{"formula": "InMgSb", "sg": "R3m, No. 160", "xc": "DFT-HSE06", "electronic DOS in a window of about ±0.2 eV centered on the Fermi energy [states/eV per atom]": 0.301}
{"formula": "ZrAl3-type Pd3In", "sg": "I4/mmm, No. 139", "case": "-1% (110) biaxial strain", "xc": "DFT-PBEsol", "cell volume per atom [Å³ per atom]": 15.5}
{"formula": "NaSc2AsO6", "sg": "R3", "xc": "DFT-PBEsol", "calculated band gap [eV]": 3.44}
{"formula": "SrPtSn", "sg": "P213", "xc": "DFT-r2SCAN", "cell volume per atom [Å³ per atom]": 28.5, "measured": "SrPtSn (Pnma): volume 23.97 Å³/atom (diffraction)"}
{"formula": "Cs3Rb2CuBiSb", "sg": "R3m, No. 160", "xc": "revTPSS", "average electron effective mass [m0]": 0.18}
{"formula": "Ba2C2I", "sg": "C2/c, No. 15", "xc": "SevenNet-0 (machine-learned potential)", "remark": "doubtful: it relaxed to a cell whose proportions differ from the given one's by over 8%", "min. optical phonon freq. at Γ (imag. as negative) [cm^-1]": 22.69}
{"formula": "Rh2NiAl4", "sg": "R-3m, No. 166", "xc": "DFT-HSE06", "calculated band gap [eV]": 0.00}
{"formula": "Ag3Rh3Ni6Al4", "sg": "Cm, No. 8", "xc": "DFT-PBEsol", "min. optical phonon freq. at Γ (imag. as negative) [cm^-1]": 81.66}
{"formula": "C5FeO5", "sg": "C2/c, No. 15", "case": "under 1.5 GPa", "xc": "r2SCAN+D3(BJ)", "cell volume per atom [Å³ per atom]": 13.6, "measured": "C5FeO5 (C2/c) at ambient pressure: volume 16.01 Å³/atom (diffraction)"}
{"formula": "GeS2", "sg": "I-42d", "case": "-1.5% uniaxial strain along [001]", "xc": "DFT-HSE06", "calculated band gap [eV]": 3.80, "measured": "unstrained GeS2 (amorphous): optical gap 3.2 eV (298 K, approximate)"}
{"formula": "LaMoN2", "sg": "R-3m, No. 166", "case": "same cell size and shape as InMoN2", "xc": "DFT-r2SCAN", "electronic DOS in a window of about ±0.2 eV centered on the Fermi energy [states/eV per atom]": 0.519, "average band velocity magnitude at EF [10⁵ m/s]": 5.126}
{"formula": "zinc-blende BeTe", "case": "-0.8% (111) biaxial strain", "xc": "mBJ", "average electron effective mass [m0]": 0.39}